Calculated properties

* Ba$_{4}$Fe$_{4}$O$_{11}$ (#8): r2SCAN meta-GGA atomic volume 14 A^3/atom
* YOBr (#129): r²SCAN+rVV10 atomic volume 20 A^3/atom
* AlSeCl (Pnma): r²SCAN+rVV10 atomic volume 26 A^3/atom
* Ca$_{15}$Sc$_{2}$P$_{3}$ (#166): r2SCAN meta-GGA atomic volume 37 A^3/atom
* Cu2Al3AsSe4 (I-4m2): r2SCAN meta-GGA atomic volume 22 A^3/atom
* IrCuAl$_{2}$ (#67): r2SCAN meta-GGA atomic volume 13 A^3/atom
* samarium iron molybdenum oxide Sm2FeMoO6 (P21/c): HSE06 hybrid DFT atomic volume 12 A^3/atom
* spinel CdFe2O4 (Fd-3m): r²SCAN+rVV10 atomic volume 12 A^3/atom
* Mn$_{2}$O$_{3}$ (#204): r2SCAN meta-GGA atomic volume 10 A^3/atom [measured: Mn2O3 (Ia-3): volume 10.45 Å³/atom (diffraction)]
* BiIrS (Pca21): vdW-DF3-opt2 atomic volume 20 A^3/atom
* KTaWO$_{6}$ (#146), no spin: r2SCAN meta-GGA atomic volume 17 A^3/atom
* Y2Fe3Ir (P63/mmc): GGA-PBE atomic volume 16 A^3/atom
* SrCaS$_{2}$ (#166): GGA-PBE atomic volume 25 A^3/atom
* SrLaMnN$_{4}$ (#11): r2SCAN meta-GGA atomic volume 16 A^3/atom
* RbTcF$_{8}$ (#107): r2SCAN meta-GGA atomic volume 15 A^3/atom
* ThMnCoGe$_{2}$ (#129): r2SCAN meta-GGA atomic volume 18 A^3/atom
* Tl$_{3}$SbO$_{3}$ (#157): rev-vdW-DF2 atomic volume 26 A^3/atom
* Dy2O2IBr (P4mm): rev-vdW-DF2 atomic volume 22 A^3/atom
* Mn$_{9}$O$_{10}$ (#3): r²SCAN+U atomic volume 14 A^3/atom
* CoBe4Si (F-43m): GGA-PBE atomic volume 9 A^3/atom
* Ti$_{2}$Al (#187): r2SCAN meta-GGA atomic volume 17 A^3/atom
* Mn$_{4}$O$_{7}$ (#2): r²SCAN+U atomic volume 10 A^3/atom
* KCo2Se2 (I4/mmm): r2SCAN meta-GGA atomic volume 19 A^3/atom
* Ir$_{2}$Sn (#62): GGA-PBE atomic volume 16 A^3/atom